Computed values

Crystal; Symmetry; Case; Functional; Remark; Result; experimental value
chromium manganese oxide (CrMnO4); Cmcm, no. 63; In substitutional on Cr, 1 in 6; r2SCAN; "not the ground state; doubtful"; "cell length b 8.106 Å; c 6.312 Å; relative variation of the volume per atom -1.310 %"; -
AgGaTe2; I-42d; -; HSE06; -; atomic volume 30.9 Å³/atom; volume = 29.51 Å³/atom (diffraction)
SrMgPd2Ga intermetallic; I-4m2, no. 119; (100) surface, 4.2 Å film; r2SCAN; -; electron work function 3.14 eV; -
calcium lead telluride (CaPb2Te3); Immm, no. 71; -; SevenNet-0 (machine-learned potential); -; atomic volume 34.8 Å³/atom; -
lanthanum nickel silver silicide (La2Ni3AgSi4); P-4m2, no. 115; neutral Ag-on-Si antisite defect (site 1 of 3), 30-atom cell; PBEsol; -; near-Fermi-level density of states (DOS, window half-width ≈ 0.4 eV) 0.584 states/eV per atom; -
rubidium sodium bromide (Rb2Na3Br5); C2/m, no. 12; -; LDA; -; hole conductivity effective mass (directional harmonic mean) 1.278 m_0; -
lithium strontium silver phosphide (Li2SrAg2P2); R-3m, no. 166; (10-11) surface, 7.4 Å film; rev-vdW-DF2; -; valence band maximum below the vacuum level 3.64 eV; -
CaBSi; P-6m2, no. 187; (11-20) surface, 8.8 Å film; HSE06; doubtful: it includes the strain energy of another functional's geometry; surface energy σ 1.53 J/m²; -
A15 W; -; (110) surface, 11.6 Å film; r2SCAN; -; electron work function 4.70 eV; W (phase not stated): work function = 5.25 eV (single crystal, (110) face, 298 K, cleaned by flashing to 2100 K, field emission electron beam)
lithium titanium nitride (Li2TiN2); P-3m1, no. 164; (11-20) surface, 9.1 Å film; PET-OMat-S (machine-learned potential); -; surface energy σ 1.33 J/m²; -
CrCoNi2 intermetallic; P4/mmm, no. 123; -; LDA (VWN); -; net magnetization 0.30 μB per atom; -
scandium niobium germanide (ScNbGe); P4/nmm, no. 129; -; PBEsol; -; near-Fermi-level density of states (DOS, window half-width ≈ 0.2 eV) 1.035 states/eV per atom; -
potassium zinc antimonide (K4ZnSb2); R-3m, no. 166; (10-10) surface, 8.6 Å film; HISS+SOC; -; computed E_g^dir 0.925 eV; -
In3Al3PAs5; P1; neutral As-on-In antisite (site 2 of 3), 36-atom cell, from the pure elements; PBEsol; -; E_f 1.68 eV; -
Zr4NbZn5; P4/mmm; neutral Zn vacancy (site 3 of 3), 40-atom cell, from the pure elements; PET-OMAD-S (machine-learned potential); -; E_f 1.69 eV; -
Pd3Ni3GeSi5; P4mm, no. 99; neutral Ge vacancy, 48-atom cell; r2SCAN; -; near-Fermi-level density of states (DOS, window half-width ≈ 0.4 eV) 0.251 states/eV per atom; -
Cd2SiGeP2As2; P1, no. 1; -; SevenNet-l3i5 (machine-learned potential); -; atomic volume 24.0 Å³/atom; -
yttrium copper selenide (YCuSe2); P2/m, no. 10; -; PBEsol; -; Debye characteristic temperature from elastic data 272.8 K; -
VWMoRu; F-43m; -; PBEsol+DMFT; -; "largest screened d-shell local moment in the paramagnetic phase 0.278 μB; maximum instantaneous local moment of a d shell 1.868 μB; quasiparticle mass enhancement 1.195"; -
aluminum molybdenum oxide (Al2MoO6); P4_2/mnm, no. 136; (100) surface, 4.5 Å film; HSE12s; -; computed band gap 3.37 eV; -
body-centered cubic Na; -; (111) surface, 4.8 Å film; HSE06; -; computed band gap 0.00 eV; bulk Na (bcc, Im-3m): band gap = 0 eV (a metal, no gap)
lithium strontium arsenide (Li4SrAs2); R-3m, no. 166; -; mBEEF; -; electron band mass 0.43 m_0; -
CrSbSe3; Pnma, no. 62; Ti substitutional on Cr, 1 in 8; PBEsol; -; ΔE_sub -1.41 eV; -
YSc2Ti3Pt3 intermetallic; Amm2, no. 38; -; PBEsol; -; atomic volume 18.7 Å³/atom; -
TiSi3C4; Cm; (010) surface, 4.7 Å film; HSE06; -; electron affinity χ 4.24 eV; -
MnFe2Ni3 intermetallic; P4/nmm, no. 129; (101) surface, 9.9 Å film; HISS; doubtful: it includes the strain energy of another functional's geometry; surface energy σ 1.42 J/m²; -
scandium hafnium nitride (Sc4HfN5); Immm, no. 71; (010) surface, 4.5 Å film; r2SCAN; -; surface energy σ 1.52 J/m²; -
Pt2Se3Te; -; neutral Te-on-Se antisite defect (site 3 of 3) in a sheet, 24-atom cell; r²SCAN+D3(BJ); -; "separation of the outermost nuclei along the surface normal 8.643 Å; avg. 1NN radial relaxation around the defect (+ outward, − inward) 0.021 Å; maximum change in position of a host atom 0.092 Å"; -
FeCoNi2 intermetallic; Pm, no. 6; -; r²SCAN+rVV10; -; net magnetization 1.51 μB per atom; -
BaH4P2O8; Pccn; neutral H vacancy (site 2 of 2), 60-atom cell, from the pure elements; r2SCAN; -; E_f 3.04 eV; -
Si5C3; P3m1; (11-20) surface, 6.3 Å film; r2SCAN; -; surface energy σ 1.51 J/m²; -
barium bismuth oxide (Ba4Bi2O); I4mm, no. 107; (100) surface, 7.8 Å film; SevenNet-0 (machine-learned potential); -; surface energy σ 0.33 J/m²; -